Simulation summary

Within DFT-PBE, alpha-GeSe is found to have a lattice constant a of 11.157 Å, a lattice constant b of 3.876 Å and a lattice constant c of 4.555 Å. In experiments on it, a = 10.818, b = 3.833, c = 4.388 Å (powder XRD, on the paper's own axes).